DFT results

Compound	Space group	Case	expt.	Theory	Remark	Result
Al₃TaTi₄	P4/mmm	-	-	r2SCAN meta-GGA	the magnetic order is undecided	magnetic moment per atom 0.00 μ_B/atom
Bi₆O₁₉Sr₄	I23	Bᵢ center	-	r2SCAN meta-GGA	may include the filling of a band	E_bind (single B interstitial) 4.77 eV
Cu₂HgS₂Se₂Sn	C2	-	-	r2SCAN meta-GGA	-	bulk elastic modulus 65 GPa
RuTcZr₂(110) surface	Fm-3m	-	-	BEEF-vdW, on RPBE's structures	-	E_ads(H) from BEEF-vdW -0.94 eV
As₃Ca₅HO₁₃	P6₃	-	-	r2SCAN meta-GGA	-	magnetic moment per atom 0.00 μ_B/atom
NdPt₃	Pm-3m	-	-	DFT (PBEsol)	-	density 17.11 g/cm^3; decomposition energy ΔEd (compound minus competing phases) 70 meV/atom; DOS at EF 0.72 per eV per atom
CuLiPd₂	P4/mmm	-	-	r2SCAN meta-GGA	-	density 8.99 g/cm^3; decomposition energy ΔEd (compound minus competing phases) -20 meV/atom; cohesive energy Ec 3.72 eV atom⁻¹; DOS at EF 0.28 per eV per atom
GeRh₅V₂	Pbam	-	-	r2SCAN meta-GGA	-	root mean square Fermi velocity 1.41 10⁵ m/s; a-axis plasma frequency 1.77 eV; plasma energy along the b direction 1.63 eV; ωp (E ∥ c) 1.97 eV
MnAl2Si	P42/mnm	-	-	r2SCAN meta-GGA	-	average volume per atom 15.1 Å³/atom
Bi₂Te₃	Pnma	-	-	HSE06+D3	-	magnetic moment per atom 0.00 μ_B/atom
CoFe₂(102) surface	I4/mmm	-	-	r2SCAN meta-GGA	-	E_surf 2.82 J/m2
Ba₂NaO	Cmme	-	-	r2SCAN meta-GGA	-	average volume per atom 45.4 Å³/atom
IrK₄O₅	I4	-	-	r2SCAN meta-GGA	-	heat of formation -1.34 eV atom⁻¹
CaAu2Al3	C2/m	(11-3) surface	-	the study of adsorption in HSE06 (starting from r²SCAN's structures)	-	adsorption energy E_ads of OH calculated with the HSE06 hybrid functional -1.57 eV; ΔE_Cl* (HSE06) -1.66 eV; HSE06 adsorption energy difference E_ads(Cl) − E_ads(OH) -0.087 eV
AgInS₄Sn	Imma	-	-	r2SCAN meta-GGA	-	heat of formation -0.56 eV atom⁻¹
Au₅Pd₇	C2/m	-	-	r2SCAN meta-GGA	-	bulk elastic modulus 170 GPa
ilmenite-type MnNiO₃	R-3	neutral V_Ni center, Ni-rich	-	r2SCAN meta-GGA	-	formation energy E_f 4.11 eV
Cu₄Mn	I4/m	-	-	r2SCAN meta-GGA	-	bulk elastic modulus 143 GPa
Al₄CN₂O(110) surface	I-42m	-	-	band alignment in G0W0 (on r²SCAN's bands)	from the mean of two faces 0.6 eV apart	G0W0 ionization potential 6.77 eV; E_vac − E_CBM (G0W0, most stable face) 3.08 eV
MgZn₄Zr₃	I4/mmm	-	-	r2SCAN meta-GGA	-	bulk elastic modulus 101 GPa
Na₈Sb₄Sn	Fd-3m	-	-	r²SCAN+rVV10	-	heat of formation -0.51 eV atom⁻¹
AgMnF4	P21/c	-	-	HSE06 hybrid DFT	-	calculated minimum vertical gap between the valence and conduction bands 3.64 eV; density 4.58 g/cm^3; decomposition energy ΔEd (compound minus competing phases) -11 meV/atom
F₄FeK	Cmcm	-	F4FeK (Pmn21): volume = 15.11 Å³/atom (diffraction)	r²SCAN+U	-	average volume per atom 15.3 Å³/atom
KFeC6O6N3·4H2O	P2/c	-	-	r²SCAN+rVV10	-	magnetic moment per atom 0.00 μ_B/atom